Computed values

At the MN12-L level, WRh2Al (P4/mmm, #123) (remark: doubtful: the average over energy may be far from the value at the Fermi level itself, and can even change the other way) shows a density of states within about 0.2 eV of the Fermi energy of 0.273 states/eV per atom and an average band velocity magnitude at EF of 6.906 10⁵ m/s.

At the DFT (LDA) level, cubic zirconium(III) nitride ((111) biaxial strain, ε∥ = +3%, ε⊥ = 0) shows a density of states within about 0.2 eV of the Fermi energy of 0.338 states/eV per atom, an average band velocity magnitude at EF of 9.843 10⁵ m/s, a direction-averaged Drude plasma frequency of 8.535 eV, an unscreened plasma energy in the basal plane of 8.509 eV, a c-axis Drude plasma frequency of 8.586 eV and a ρ0λ averaged over transport directions of 6.863 10⁻¹⁶ Ω m². Experiment gives ZrN (Fm-3m) a plasma energy of 7.35 eV (film, 295 K, Drude-Lorentz fit to published optical spectra) and a plasma energy of 7.66 eV (film, 295 K, Drude-Lorentz fit to published optical spectra).

At the DFT (LDA) level, LaIrSn3 (I4mm, #107) shows a density of states within about 0.2 eV of the Fermi energy of 0.349 states/eV per atom.

At the DFT-PBEsol level, Lu3C2 (P-3m1) (on the lattice of Y3C2) shows a density of states within about 0.2 eV of the Fermi energy of 0.405 states/eV per atom, a direction-averaged Drude plasma frequency of 1.917 eV, an unscreened plasma energy in the basal plane of 2.328 eV, a c-axis Drude plasma frequency of 0.440 eV, a ρ0λ averaged over transport directions of 38.28 10⁻¹⁶ Ω m² and a basal-plane resistivity scaling figure of merit (ρ0λ) of 26.29 10⁻¹⁶ Ω m².

According to WC, BaAg2Ge2 (I4/mmm, #139) has a density of states within about 0.2 eV of the Fermi energy of 0.356 states/eV per atom.

At the r²SCAN+SOC level, WRu2Ag (Ama2, #40) shows a density of states within about 0.2 eV of the Fermi energy of 0.772 states/eV per atom.

According to DFT-PBEsol, FeCu2Ga4 (I4/mmm, #139) (at the lattice parameters of FeCu2Al4) has a density of states within about 0.2 eV of the Fermi energy of 0.500 states/eV per atom, a spin polarization around the Fermi energy of -15.12 % and a maximum spin magnetic moment on a single atom of 0.280 μ_B.

According to DFT (LDA), Ru2PtNi (P4mm) has a density of states within about 0.2 eV of the Fermi energy of 1.218 states/eV per atom and an average band velocity magnitude at EF of 3.774 10⁵ m/s.

At the HSEsol+SOC level, W5Mo (P-3m1) (on the lattice of Ta5Mo) shows a density of states within about 0.2 eV of the Fermi energy of 0.299 states/eV per atom.

According to DFT-HSE06, NbTi2SiC4 (P3m1, #156) has a density of states within about 0.2 eV of the Fermi energy of 0.229 states/eV per atom.

According to PBEsol+U+SOC, Y3SeP2 (Immm, #71) has a density of states within about 0.2 eV of the Fermi energy of 0.250 states/eV per atom.

At the DFT-HSE06 level, YNiCdSi2 (I-4m2) shows a density of states within about 0.2 eV of the Fermi energy of 0.189 states/eV per atom, a Hill shear modulus of 62.10 GPa, an isotropic Young's modulus in the Voigt–Reuss–Hill (VRH) scheme of 157.1 GPa, an elastic constant C11 of 173.0 GPa, an elastic constant C12 of 75.76 GPa and an elastic constant C13 of 76.00 GPa.

According to DFT (LDA), WV3C4 (Pmm2) (on the lattice of WMo3C4) has a density of states within about 0.2 eV of the Fermi energy of 1.017 states/eV per atom.

According to SCAN+rVV10, LaInGaSn (Pmmm) has a density of states within about 0.2 eV of the Fermi energy of 0.459 states/eV per atom.

According to MS1, LaMg4Ge3 (P4/mmm) (on the lattice of SrMg4Ge3) has a density of states within about 0.2 eV of the Fermi energy of 0.311 states/eV per atom.

At the DFT-r2SCAN level, Ti3InB4 (Pmmm) (on the lattice of Sc3InB4) shows a density of states within about 0.2 eV of the Fermi energy of 0.402 states/eV per atom.

At the AM05+SOC level, TaWCo4 (Cmmm, #65) shows a density of states within about 0.2 eV of the Fermi energy of 1.585 states/eV per atom, a maximum spin magnetic moment on a single atom of 0.631 μ_B and a magnitude of the largest atomic orbital magnetic moment of 0.067 μ_B.

According to HSEsol, CrB-type scandium monosilicide (at a pressure of 5 GPa) has a density of states within about 0.2 eV of the Fermi energy of 0.383 states/eV per atom and an average band velocity magnitude at EF of 5.891 10⁵ m/s.

At the r²SCAN+rVV10 level, CsNaHgF6 (P3m1, #156) (remark: doubtful: the average over energy may be far from the value at the Fermi level itself, and can even change the other way) shows a density of states within about 0.2 eV of the Fermi energy of 0.905 states/eV per atom.

According to DFT (LDA), MgSc3O (Pm-3m) has a density of states within about 0.2 eV of the Fermi energy of 0.599 states/eV per atom, a Hill shear modulus of 70.15 GPa, an isotropic Young's modulus in the Voigt–Reuss–Hill (VRH) scheme of 170.4 GPa, an elastic constant C11 of 179.8 GPa, an elastic constant C12 of 59.10 GPa and an elastic constant C44 of 77.58 GPa.

According to rSCAN, PtS (platinous sulfide) (R3m, #160) has a density of states within about 0.2 eV of the Fermi energy of 0.368 states/eV per atom.

According to WC, NbVCu8 (Cmmm, #65) has a density of states within about 0.2 eV of the Fermi energy of 0.564 states/eV per atom.

According to DFT-HSE06, LaPtAsO (P4/nmm) has a density of states within about 0.2 eV of the Fermi energy of 0.282 states/eV per atom.

According to mBEEF, corundum V2O3 (R-3c) (+2% biaxial strain in the (11-20) plane, other dimensions held) has a density of states within about 0.2 eV of the Fermi energy of 0.547 states/eV per atom, a spin polarization around the Fermi energy of 100 % and a maximum spin magnetic moment on a single atom of 1.966 μ_B. In experiments on unstrained V2O3 (R-3c), the ordered moment is 1.2 μB (for V).

According to r²SCAN+D3(BJ), Nb2Ru (P-3m1, #164) (at a pressure of 8 GPa) has a density of states within about 0.2 eV of the Fermi energy of 0.429 states/eV per atom.

According to DFT-HSE06, In2Al2N3Sb (Pm, #6) (biaxial ε∥ = -1.5%, (100) plane) has a density of states within about 0.2 eV of the Fermi energy of 0.086 states/eV per atom and a mean in-plane normal stress in the tension-positive convention of -3.815 GPa.

At the OFR2 level, ZrPd2Au (I4/mmm, #139) (at a pressure of 20 GPa) shows a density of states within about 0.2 eV of the Fermi energy of 0.298 states/eV per atom and an average band velocity magnitude at EF of 6.254 10⁵ m/s.

At the GFN1-xTB (tight binding) level, TiMo2Se6 (P3m1) (-1% biaxial strain in the (0001) plane) (remark: doubtful: it relaxed to a cell whose proportions differ from the given one's by over 8%) shows a density of states within about 0.2 eV of the Fermi energy of 0.478 states/eV per atom, a strain-induced change in total energy of 1.572 meV atom⁻¹ and a mean in-plane normal stress in the tension-positive convention of -1.465 GPa.

According to DFT-r2SCAN, NbCrN (P4/nmm) (+1.5% shear strain between [100] and [001]) has a density of states within about 0.2 eV of the Fermi energy of 0.364 states/eV per atom, a strain-induced change in total energy of 1.030 meV atom⁻¹ and a τ of 1.968 GPa.

According to DFT-r2SCAN, SiGeSb (P-3m1, #164) has a density of states within about 0.2 eV of the Fermi energy of 0.013 states/eV per atom.

At the TM level, ordered PdGe0.2Si0.8 (P4/mmm, #123) (at the lattice parameters of Ru5GeSi4) (remark: doubtful) shows a density of states within about 0.2 eV of the Fermi energy of 0.301 states/eV per atom.

According to DFT-HSE06, ordered Sn0.5Ge3.5C (I-4m2, #119) ((100) biaxial strain, ε∥ = +2%, ε⊥ = 0) (remark: doubtful) has a density of states within about 0.2 eV of the Fermi energy of 0.143 states/eV per atom.